Calculated properties

rutile iridium oxide, +2% [110] uniaxial strain by LDA => cell volume per atom 10.6 Å3/atom; vs lab value: unstrained IrO2 (P42/mnm): volume = 10.68 Å³/atom (diffraction)
NaSr2O6I (space group R-3) by GGA-PBEsol => cell volume per atom 13.5 Å3/atom
Li5 O4 Tl1 (space group No. 10) by GGA-PBEsol => bulk modulus K 90 GPa
Au1 Mg1 Rb1 Se2 (space group No. 67) by GGA-PBEsol => θD^el 126.8 K
Au1 Nb1 Pd1 (space group No. 67) by r²SCAN => formation enthalpy -0.15 eV per atom
Mg1 Pb2 Sn1 Te4 (space group No. 160), -1% isotropic strain within the (112̄0) plane by GGA-PBEsol => lowest zone-center optical phonon frequency (negative if imaginary) 43.63 cm⁻¹
Cl1 F1 O6 Sc2 Se2 (space group No. 6) by r²SCAN+D3(BJ) (remark: doubtful: it includes the strain energy of another functional's geometry) => formation enthalpy -2.24 eV per atom
rhombohedral Bi2Se3 (space group R-3m) by rVV10 (remark: without LO-TO splitting) => highest-frequency Γ mode without LO–TO splitting 169 cm⁻¹; vs lab value: highest zone-centre phonon = 174.5 cm⁻¹ (single crystal, Raman scattering)
Ga2 In2 N1 Sb3 (space group No. 156) by r²SCAN => density of electronic states g(E) within roughly 0.2 eV on either side of the Fermi level 0.240 states/eV per atom
InGa4PAs4 (space group R3m) by HSE06 => calculated bandgap energy 0.84 eV
B4 V1 W1 (space group No. 71) by GGA-PBEsol => density ρ 9.382 g/cm3, mean nearest-neighbor separation 1.935 Å, a 3.018 Å, cell length b 5.237 Å, lattice constant c 6.227 Å, V-site bond length averaged over the 12 nearest neighbours 2.332 Å
Cu3 Se3 Te1 V1 (space group No. 160) by HSE06 (remark: without LO-TO splitting) => highest-frequency Γ mode without LO–TO splitting 357 cm⁻¹
As1 N2 Nb4 P1 (space group No. 187) by GGA-PBEsol (remark: doubtful) => formation enthalpy -0.97 eV per atom
cesium dichlorobromide (space group No. 194) by HISS => calculated minimum direct band gap 4.508 eV
Bi3 Sb1 Se3 Te3 (space group No. 160) by vdW-DF-cx => directional harmonic mean hole mass ⟨1/mh*⟩⁻¹ 0.322 m_0
Au2AsPO8 (space group C2) by GGA-PBEsol => mean high-frequency relative permittivity 4.152, orientationally averaged refractive index in the long-wavelength limit 2.038
Ge1 P1 Pd5 (space group No. 123) by GGA-PBEsol => bulk modulus K 189 GPa
Ba2Cu3O5 (space group Cmmm) by LDA => cell volume per atom 14.3 Å3/atom
Cd1 Cu1 Pt2 (space group No. 99) by HSE06 (remark: doubtful: it includes the strain energy of another functional's geometry) => formation enthalpy -0.18 eV per atom
Cu2 In2 Mg1 S5 (space group No. 8) by GGA-PBEsol (remark: without LO-TO splitting) => highest-frequency Γ mode without LO–TO splitting 375 cm⁻¹
Hf4RuCo (space group I422) by HSE03 => lowest zone-center optical phonon frequency (negative if imaginary) 63.34 cm⁻¹
Br4 Cs3 Fr1 (space group No. 65) by HSE06 => cell volume per atom 50.4 Å3/atom
ordered TlHf₀.₅Zr₀.₅S₂Cl (space group No. 6) by HISS => VRH shear modulus G 12.22 GPa, Hill Young's modulus EH 32.34 GPa, maximum phonon frequency at Γ (simulation cell) 343.5 cm⁻¹, mixing enthalpy with respect to P21/m TlHfS₂Cl and P21/m TlZrS₂Cl 0.152 meV atom⁻¹, ν_VRH 0.323, longitudinal wave speed cL in a polycrystal 2.940 km/s
Au1 Be2 Ga1 Se4 (space group No. 121) by v2-sregTM => directional harmonic mean hole mass ⟨1/mh*⟩⁻¹ 0.341 m_0